{"compound": "BiSbTeSe₂", "space_group": "R3m, no. 160", "method": "r²SCAN+rVV10", "bulk modulus [GPa]": 34, "lab value": "BiSbTeSe2 (alloy, R-3m): bulk modulus = 46.5 GPa (high-pressure X-ray diffraction)"}
{"compound": "Mn4GaSe8", "space_group": "F-43m", "method": "DFT-r2SCAN", "bulk modulus [GPa]": 51}
{"compound": "Au₇MgK₄", "space_group": "P3̄m1, no. 164", "method": "DFT-r2SCAN", "bulk modulus [GPa]": 52}
{"compound": "Au₉Ag₂Cu₂₂Pd₃", "space_group": "C2/m, no. 12", "method": "DFT-r2SCAN", "bulk modulus [GPa]": 155}
{"compound": "Ta₃Y₂Ge₄", "space_group": "P2₁/c, no. 14", "method": "DFT-r2SCAN", "bulk modulus [GPa]": 145}
{"compound": "W₂N (ditungsten nitride)", "space_group": "P6₃/mmc, no. 194", "method": "DFT-r2SCAN", "bulk modulus [GPa]": 375}
{"compound": "Al₄GaN₅", "space_group": "P6₃mc, no. 186", "method": "r²SCAN+rVV10", "bulk modulus [GPa]": 210}
{"compound": "Mo₂HfK₂O₉", "space_group": "P4₂/m, no. 84", "method": "r²SCAN+U+rVV10", "bulk modulus [GPa]": 18}
{"compound": "AlIn₆As₇", "space_group": "Cm, no. 8", "method": "r²SCAN+rVV10", "bulk modulus [GPa]": 62}
{"compound": "Co₈Ge", "space_group": "Pmmn, no. 59", "method": "DFT-r2SCAN", "bulk modulus [GPa]": 182}
{"compound": "Bi₃In₂Hf₉Cs", "space_group": "P3̄m1, no. 164", "method": "r²SCAN+rVV10", "bulk modulus [GPa]": 51}
{"compound": "Al₄Co", "space_group": "Cmmm, no. 65", "method": "DFT-r2SCAN", "bulk modulus [GPa]": 118}
{"compound": "AlGaBeGeN₄", "space_group": "Pc, no. 7", "method": "DFT-r2SCAN", "bulk modulus [GPa]": 203}
{"compound": "trüstedtite (trinickel tetraselenide)", "method": "DFT-r2SCAN", "bulk modulus [GPa]": 88}
{"compound": "In₄Ga₈O₂₃As₂", "space_group": "P321, no. 150", "method": "r²SCAN+rVV10", "bulk modulus [GPa]": 133}
{"compound": "ZrGaF₇", "space_group": "P2₁/c, no. 14", "method": "DFT-r2SCAN", "bulk modulus [GPa]": 91}
{"compound": "WGe", "space_group": "P4/mmm, no. 123", "method": "DFT-r2SCAN", "bulk modulus [GPa]": 220}
{"compound": "Al₁₂Mn", "space_group": "Im3̄, no. 204", "method": "DFT-r2SCAN", "bulk modulus [GPa]": 82}
{"compound": "Ba2LaSc4In3O2", "space_group": "I4/mmm", "method": "DFT-r2SCAN", "bulk modulus [GPa]": 45}
{"compound": "SnAl₃In₄Zn₂MgSbN₁₂", "space_group": "P1, no. 1", "method": "r²SCAN+rVV10", "bulk modulus [GPa]": 161}
{"compound": "Zn₂Zr₃Mg₂", "space_group": "I4/mmm, no. 139", "method": "DFT-r2SCAN", "bulk modulus [GPa]": 78}
{"compound": "Ba₆Ge₂O", "space_group": "P2₁/c, no. 14", "method": "DFT-r2SCAN", "bulk modulus [GPa]": 23}
{"compound": "Mo₂ZrO₆", "space_group": "P2₁/c, no. 14", "method": "DFT-r2SCAN", "bulk modulus [GPa]": 255}
{"compound": "Fe₂GeSi", "space_group": "P4/mmm, no. 123", "method": "DFT-r2SCAN", "bulk modulus [GPa]": 236}
{"compound": "MoYLu₃La₂Sb₂", "space_group": "Amm2, no. 38", "method": "DFT-r2SCAN", "bulk modulus [GPa]": 61}
{"compound": "LaBO₃ (lanthanum borate)", "space_group": "C2/c, no. 15", "method": "DFT-r2SCAN", "bulk modulus [GPa]": 148}
{"compound": "Y10HfN12", "space_group": "Cm", "method": "DFT-r2SCAN", "bulk modulus [GPa]": 165}
{"compound": "LaTaO₄ (lanthanum tantalate)", "space_group": "P2/c, no. 13", "method": "DFT-r2SCAN", "bulk modulus [GPa]": 146}
{"compound": "Ta₄H₃", "space_group": "I4̄3d, no. 220", "method": "r²SCAN+rVV10", "bulk modulus [GPa]": 221}
{"compound": "BeSiAsP", "space_group": "Cc, no. 9", "method": "DFT-r2SCAN", "bulk modulus [GPa]": 92}
{"compound": "CsCuZnAl4Ge4S12", "space_group": "I-4", "method": "r²SCAN+rVV10", "bulk modulus [GPa]": 36}
{"compound": "Rb5Ti8O18", "space_group": "Pm", "method": "DFT-r2SCAN", "bulk modulus [GPa]": 87}